Simulation summary

r2SCAN+rVV10 predicts that Ru₅Rh₇ [Cmmm] has a bulk modulus of 316 GPa.

DFT (r2SCAN) predicts that Sc3CoC4 [Immm] has a bulk modulus of 183 GPa.

r2SCAN+rVV10 gives B2 TiCo [Pm-3m] a bulk modulus of 165 GPa. Experiment gives it a bulk modulus of 154 GPa.

r2SCAN+rVV10 gives SnIr2O6 [C2/m] a bulk modulus of 238 GPa.

r2SCAN+rVV10 predicts that HfPS [Immm] has a bulk modulus of 130 GPa.

r2SCAN+rVV10 predicts that Sr₂La₂O₅ [Cmce] has a bulk modulus of 114 GPa.

DFT (r2SCAN) gives Ga4Sb2O9 [Pbam] a bulk modulus of 108 GPa.

r2SCAN+rVV10 predicts that stannite-type copper zinc germanium selenide has a bulk modulus of 72 GPa.

DFT (r2SCAN) gives DyNi₄As₂ [P4₂/mnm] a bulk modulus of 162 GPa.

DFT (PBEsol) predicts that Hf₄CoAg [P4/mmm] has a bulk modulus of 135 GPa.

r2SCAN+rVV10 gives Na₂Sr₆Ni [Fm-3m] a bulk modulus of 13 GPa.

r2SCAN+rVV10 gives CdZnTeSe [R3m] a bulk modulus of 53 GPa.

DFT (r2SCAN) predicts that Pd₈In₂Te [P4/mmm] has a bulk modulus of 148 GPa.

DFT (PBEsol) gives orthorhombic perovskite strontium zirconate [Pnma] a bulk modulus of 158 GPa. When it is measured, the bulk modulus is 157 GPa (powder, quoted from McKnight et al. and Knight and Bull).

DFT (r2SCAN) predicts that wurtzite lithium bromide has a bulk modulus of 21 GPa. In the lab, LiBr (Fm-3m) shows a bulk modulus of 23.52 GPa (298 K, isothermal).

r2SCAN+rVV10 predicts that Rb₅As₂Br₂ [Cmce] has a bulk modulus of 16 GPa.